First-principles data

zinc-blende indium nitride, -3% biaxial (001) strain at constant perpendicular cell length
functional: PET-OMat-S (machine-learned potential)
remark: without LO-TO splitting
highest Γ-point phonon frequency: 488 cm-1
measured: InN (F-43m): highest zone-centre phonon 457 cm⁻¹ (film, Raman scattering)